Benchmark for Rb2AgVSe4 (Fddd)

### Volume
| source | value | notes |
|---|---|---|
| GGA-PBEsol | 29.81 Å³/atom | calculated |
| SevenNet-0 (machine-learned potential) | 32.8 Å³/atom | calculated |
| r2SCAN+rVV10 | 30.12 Å³/atom | calculated |
| GGA-PBE | 32.76 Å³/atom | calculated |
| r²SCAN | 31.46 Å³/atom | calculated |
| measured | 30.71 Å³/atom | diffraction |